Crystal	Symmetry	expt.	Method	Average volume per atom [A^3/atom]
CZSiS	Pmn2₁	volume = 18.26 Å³/atom (296 K, diffraction)	PET-OMat-S+D3(BJ) (machine-learned potential)	18
ZrAuAl	F-43m	-	MACE-MPA-0 (machine-learned potential)	21